Simulation summary

r2SCAN run on lead hafnate (PbHfO3) (space group P4mm) finished: computed lowest direct bandgap = 3.050 eV [measured: PbHfO3 (perovskite, Pbam): band gap 3.4 eV (optical measurement)]
GW (G0W0@PBE) run on AlGaAsSb (space group P3m1), +0.8% uniaxial strain along [0001] finished: computed lowest direct bandgap = 0.757 eV
PBE run on Ruddlesden-Popper Ba2PbO4 (space group I4/mmm) finished: computed lowest direct bandgap = 1.519 eV
PW91 run on Al2GaInAs3Sb (space group P2_1), at 6 GPa finished: computed lowest direct bandgap = 0.935 eV